| crystal | space group | system | theory | remark | result | lab value |
|---|---|---|---|---|---|---|
| Ta2MoC3 | C2/m | +1.5% uniaxial strain parallel to [001] | DFT-PBEsol | - | cell volume per atom 11 Å³/atom | - |
| Al4TeSeS2 | P3m1 | using the Ga4TeSeS2 cell parameters | PBE0@PBE | - | computed lowest direct bandgap 2.592 eV | - |
| cubic BaTiO3 | Pm-3m | +2% uniaxial strain parallel to [111] | DFT-PBE | - | elastic strain energy 4.403 meV per atom; stress along the uniaxial loading direction (positive for tension) 5.552 GPa | - |
| CoNiCuAl | I-4m2 | - | DFT-PBEsol | - | ΔE_f -0.2 eV/atom | - |
| ZnV2O6 | C2 | pressurized to 15 GPa | DFT-PBEsol | - | density 4.975 g cm⁻³; average nearest-neighbor distance ⟨d_NN⟩ 1.725 Å; shortest center-to-vertex distance in the Zn coordination polyhedron 1.890 Å; maximum first-shell Zn–neighbour separation r_max 2.147 Å; volume change -26.16 % | ZnV2O6 (C2) at ambient pressure: density = 4.38 g/cm³ (single crystal, X-ray density) |
| Ti2GeSi3 | C222 | +1.2% uniaxial strain along [001] | MACE-MPA-0 (machine-learned potential) | - | elastic strain energy 1.580 meV per atom; stress along the uniaxial loading direction (positive for tension) 2.909 GPa | - |
| RuNiCu | I4mm | +1.5% uniaxial strain parallel to [100] | RPBE | - | mean density of states in a window of roughly ±0.2 eV centred on E_F 1.308 states/eV per atom; average v_F 2.702 10⁵ m/s | - |
| In3GaTe3Se | Immm | +1.6% uniaxial strain along [100] | DFT-r2SCAN | doubtful | elastic strain energy 1.793 meV per atom | - |
| Ca3Ni3Cu5Sn4 | P63mc | - | DFT-PBE | - | net magnetic moment μ 0.0 Bohr magnetons per atom | - |
| NiCu7 | Cmmm | pressurized to 16 GPa | DFT (LDA) | - | mean density of states in a window of roughly ±0.2 eV centred on E_F 0.353 states/eV per atom | - |
| MnCoCuPb | F-43m | - | MACE-MPA-0 (machine-learned potential) | - | frequency of the lowest Γ-point optical mode (negative values denote imaginary frequencies) 113.5 1/cm | - |
| CaCdSSe | Pmm2 | - | mBJ | doubtful: the gap is so narrow that the bands may be inverted | reciprocal of the direction-averaged inverse hole effective mass 2.004 m_0 | - |
| Mo3ZrN2 | Amm2 | pressurized to 15 GPa | DFT-r2SCAN | - | mean density of states in a window of roughly ±0.2 eV centred on E_F 0.545 states/eV per atom | - |
| MnSe2 | Pa-3 | ferromagnetic (111) planes stacked antiferromagnetically | DFT-PBE | - | density 6.783 g cm⁻³; average nearest-neighbor distance ⟨d_NN⟩ 2.452 Å | - |
| Cs2MoNaF6 | Fm-3m | +2.4% (111) biaxial strain | DFT-PBE | without LO-TO splitting | maximum zone-center phonon frequency (no LO-TO splitting) 471 1/cm | - |
| TiNbO4 | P-4m2 | - | MACE-MPA-0 (machine-learned potential) | - | cell volume per atom 11 Å³/atom | - |
| LiZnN | F-43m | +1.6% biaxial strain in the (110) plane | DFT-PBEsol | - | computed lowest direct bandgap 0.523 eV | unstrained LiZnN (F-43m): band gap = 1.98 eV (photoacoustic spectroscopy) |
| W3Re | Immm | +0.8% uniaxial strain along [010] | DFT-r2SCAN | - | cell volume per atom 16 Å³/atom | - |
| Sr2H3I | P-3m1 | -1% uniaxial strain along [1-100] | DFT-PBE | - | mean transverse normal strain 0.276 % | - |
| ordered CuCl0.5Br0.5 | Amm2 | - | DFT-PBEsol | - | density 5.930 g cm⁻³; average nearest-neighbor distance ⟨d_NN⟩ 2.506 Å; unit-cell parameter a 3.450 Å; b lattice parameter 3.503 Å; c lattice constant 11.24 Å; average Cu-site bond length (first coordination sphere) 2.567 Å | - |
| h-BN | - | pressurized to 3 GPa | rev-vdW-DF2 | - | bulk elastic modulus 164 GPa | BN (hexagonal (graphite-like), P63/mmc) at ambient pressure: bulk modulus = 36.5 GPa (300 K) |
| TeSO6 | R-3 | pressurized to 3 GPa | DFT-PBEsol | - | cell volume per atom 9 Å³/atom | - |
| ReCrO4 | Immm | - | DFT-PBE | - | net magnetic moment μ 0.0 Bohr magnetons per atom | - |
| hcp Fe | P63/mmc | - | DFT-PBEsol | - | mean density of states in a window of roughly ±0.2 eV centred on E_F 1.204 states/eV per atom; average v_F 3.755 10⁵ m/s; arithmetic mean of the Voigt and Reuss shear moduli 201.6 GPa; Hill-averaged Young's modulus 501.0 GPa; c11 596.3 GPa; c12 197.2 GPa | Fe (Im-3m): shear modulus = 82 GPa (polycrystal, electrolytic), Young's modulus = 210 GPa (99% Fe) |
| pyrophanite (MnTiO3) | R-3 | - | DFT-PBEsol | doubtful: it includes the strain energy of another functional's geometry | ΔE_f -2.4 eV/atom | formation enthalpy = -1355.6 kJ/mol, or -2.81 eV/atom (298 K) |
| lonsdaleite-type Sn | - | - | DFT (LDA) | - | mean density of states in a window of roughly ±0.2 eV centred on E_F 0.073 states/eV per atom | - |
| GeSi2N4 | R3m | +3.6% (11-20) biaxial strain | GFN1-xTB (tight binding) | - | elastic strain energy 34.40 meV per atom; average of the two in-plane principal stresses (tension taken as positive) 15.18 GPa | - |
| CsCl-type AgF | - | -2% (001) biaxial strain | DFT-PBEsol | doubtful | mean density of states in a window of roughly ±0.2 eV centred on E_F 0.147 states/eV per atom | - |
| ordered Ge1.5Si1.5N4 | Pm | -3% uniaxial strain parallel to [001] | DFT-PBE | - | reciprocal of the direction-averaged inverse hole effective mass 1.202 m_0 | - |
| HfZrO4 | P-4m2 | - | DFT-PBE | - | frequency of the lowest Γ-point optical mode (negative values denote imaginary frequencies) 54.32 1/cm; average electronic part of the relative permittivity 5.256; direction-averaged n(0) 2.293; n_e − n_o -0.139 | - |
| Sc2AlN3 | I4/mmm | +2.4% biaxial strain parallel to (110), zero out-of-plane strain | DFT-PBE | - | elastic strain energy 16.91 meV per atom; average of the two in-plane principal stresses (tension taken as positive) 10.13 GPa | - |
| LaAlGa2O6 | R3 | using the InAlGa2O6 cell parameters | DFT-HSE06 | - | computed band gap 5.3 eV | - |